Q: What does GGA-PBEsol give for rhombohedral Bi (space group R-3m) (at 4 GPa)?
A: The second-order elastic constant C44 is 30.24 GPa, the νH is 0.338, the longitudinal wave velocity of the polycrystalline aggregate is 2.883 km s⁻¹, the transverse elastic wave velocity in the polycrystal is 1.426 km s⁻¹ and the ΘD (elastic) is 150.5 K.
In experiments on Bi (R-3m) at ambient pressure, the C44 is 11.3 GPa (single crystal, 293 K, ultrasonic), the Poisson's ratio is 0.33 (polycrystal, 295 K), the longitudinal speed of sound is 2200 m/s (polycrystal), the transverse speed of sound is 1.1 km/s (polycrystal, 293 K) and the Debye temperature is 119 K (low-temperature value).

Task: estimate the GGA-PBE result for YS (space group Fm-3m) (on the lattice of YSe).
Answer: second-order elastic constant C44 18.77 GPa, νH 0.265, longitudinal wave velocity of the polycrystalline aggregate 4.613 km s⁻¹, transverse elastic wave velocity in the polycrystal 2.608 km s⁻¹ and ΘD (elastic) 299.4 K
As measured, unstrained YS (Fm-3m) has a C44 of 30 GPa, a transverse speed of sound of 3.181 km/s (single crystal, isotropic average of ultrasonic single-crystal elastic constants) and a Debye temperature of 370 K (from elastic constants, calculated from measured sound velocities, sound velocity). As measured, unstrained YS (NaCl type, Fm-3m) has a Poisson's ratio of 0.284 (polycrystal) and a longitudinal speed of sound of 5794 m/s (polycrystal).

Q: What does PET-OMAD-S (machine-learned potential) give for ordered Mg0.5Cd0.5Se (space group P3m1)?
A: The second-order elastic constant C44 is 11.03 GPa, the νH is 0.378, the longitudinal wave velocity of the polycrystalline aggregate is 3.775 km s⁻¹, the transverse elastic wave velocity in the polycrystal is 1.673 km s⁻¹ and the ΘD (elastic) is 187.0 K.

Task: estimate the PET-OMAD-S (machine-learned potential) result for TaP (space group I41md) (at 8 GPa).
Answer: second-order elastic constant C44 114.6 GPa, νH 0.285, longitudinal wave velocity of the polycrystalline aggregate 5.776 km s⁻¹, transverse elastic wave velocity in the polycrystal 3.165 km s⁻¹ and ΘD (elastic) 427.1 K

Q: What does GGA-PBEsol give for PbSnS2 (space group R-3m)?
A: The second-order elastic constant C44 is 52.28 GPa, the νH is 0.264, the longitudinal wave velocity of the polycrystalline aggregate is 3.999 km s⁻¹, the transverse elastic wave velocity in the polycrystal is 2.263 km s⁻¹ and the ΘD (elastic) is 257.4 K.